Simulation summary

Measurements on Au (Fm-3m) find a = 4.079 Å (fcc, 298 K, X-ray diffraction) and a density of 19.3 g/cm³ (pure). At the DFT (PBEsol) level, Au shows an a-axis lattice constant of 4.081 angstrom, a calculated density of 19.25 g cm⁻³, a nearest-neighbor distance averaged over all atoms of 2.885 angstrom and a shortest interatomic distance of 2.885 angstrom.
According to HSEsol, Al₃PAs₂ (P3m1, no. 156) has a calculated lowest direct bandgap of 2.814 eV.
According to rev-vdW-DF2, the TaW (010) surface (P2/m, no. 10) (t_film = 15.9 Å) has a density of states N(E) averaged over approximately E_F ± 0.2 eV of 0.834 states/eV per atom.
Experiment gives KBiS2 (R-3m) a = 4.12, c = 22.09 Å (single crystal, single-crystal X-ray diffraction). At the r2SCAN meta-GGA level, KBiS₂ (R-3m, no. 166) shows an a-axis lattice constant of 4.128 angstrom, a c-axis length of 22.19 angstrom, a calculated density of 4.750 g cm⁻³, a nearest-neighbor distance averaged over all atoms of 2.939 angstrom and a mean K–neighbor distance (6 nearest neighbors) of 3.194 angstrom.
According to DFT (PBEsol), gallium at the cobalt position (Ga(Co)) in cobalt blue (CoAl₂O₄) (1/8 substitution) (remark: doubtful: the moment doesn't fit the electron count, so bands are partly filled on this k-mesh) has a total spin moment m_s of the cell of 2.881 Bohr magnetons and a maximum atom-resolved spin moment of 2.228 Bohr magnetons.
At the vdW-DF level, CsKNO₈Br (F222, no. 22) shows a V/N of 18 Å³ per atom.
According to r2SCAN+D3(BJ), MoSTe (Pm, no. 6) has a density of states N(E) averaged over approximately E_F ± 0.4 eV of 0.318 states/eV per atom.
At the DFT (PBE) level, the LiInSe₂ (010) surface (Pna2₁, no. 33) (t_film = 17.1 Å) shows an electron affinity χ of 4.3 eV.
As measured, SiO2 (phase not stated) has an electron affinity of 0.9 eV. According to DFT (PBE), the (0001) surface of alpha-quartz SiO2 (P3221) (5.5 Å film) has an electron affinity χ of 4.9 eV.
At the PBE+D3(BJ) level, the InGaAlAs₃ (11-20) surface (P3m1, no. 156) (t_film = 8.2 Å) shows a calculated lowest direct bandgap of 1.317 eV.
According to DFT-LDA, the (101) surface of Co2B (I4/mcm) (6.4 Å film) has a vacuum work function of 5.1 eV.
At the DFT (PBEsol) level, bismuth at the manganese position (Bi(Mn)) in MgMnTe₂ (P-4m2, no. 115) (1/8 substitution) shows a total spin moment m_s of the cell of 4 Bohr magnetons and a maximum atom-resolved spin moment of 4.354 Bohr magnetons.
According to PBE+U, magnesium at the iron position (Mg(Fe)) in FeNbO₄ (F222, no. 22) (1/6 substitution) has a total spin moment m_s of the cell of 4 Bohr magnetons and a maximum atom-resolved spin moment of 4.142 Bohr magnetons.
According to DFT (PBE), B2 IrAl (Pm-3m, no. 221) (remark: doubtful) has a density of states N(E) averaged over approximately E_F ± 0.4 eV of 0.267 states/eV per atom.
According to DFT (PBE), the (110) surface of CoPt2Ni (Pmmm) (4.4 Å film) has an E_surf of 1.7 J m⁻².
At the DFT (PBEsol) level, the (11-20) surface of MgCdZnO3 (P3m1) (6.2 Å film) shows an electron affinity χ of 4.2 eV.
At the DFT (PBEsol) level, a neutral Nb vacancy in Nb2CSn MAX phase (P63/mmc) (32-atom cell) shows an average outward movement of the atoms coordinating the defect site of -0.024 angstrom and a largest displacement magnitude among host-lattice atoms of 0.102 angstrom.
According to PBE+D3(BJ), a two-dimensional crystal of TaNbWSe₄S₂ (Cm, no. 8) (N = 2 layers) has a nearest-neighbor distance averaged over all atoms of 2.491 angstrom, a geometric thickness (center to center of the outermost atoms) of 9.743 angstrom and an avg. interlayer spacing of 6.230 angstrom.
In the lab, Fe (Im-3m) shows an ordered moment of 2.2 μB (for Fe, polarized neutron diffraction). At the WC level, Fe (Im-3m) shows a density of states N(E) averaged over approximately E_F ± 0.2 eV of 0.925 states/eV per atom, an average v_F of 4.411 10⁵ m/s, a spin polarization P close to the Fermi level of 38.05 % and a maximum atom-resolved spin moment of 2.025 Bohr magnetons.
According to r2SCAN meta-GGA, the PtSn4-type IrSn₄ (110) surface (t_film = 8.5 Å) (remark: doubtful: it includes the strain energy of another functional's geometry) has an E_surf of 0.8 J m⁻².
At the DFT (PBEsol) level, palladium at the lithium position (Pd(Li)) in ferroelectric LiTaO₃ (R3c, no. 161) (1/8 substitution) shows a ΔE_sub of 5.5 eV.
At the HSE06@PBE level, a (010) film of PbCO3 (about 8 Å thick, with Se for the outermost O) shows an ionization potential (IP) of 5.7 eV.
According to DFT (PBE), the Hf₂RuNi (110) surface (P4/mmm, no. 123) (t_film = 9.1 Å) has an E_surf of 1.8 J m⁻².
According to PET-OMat-S (machine-learned potential), the CoAg (110) surface (P4/nmm, no. 129) (t_film = 7.7 Å) has an E_surf of 1.2 J m⁻².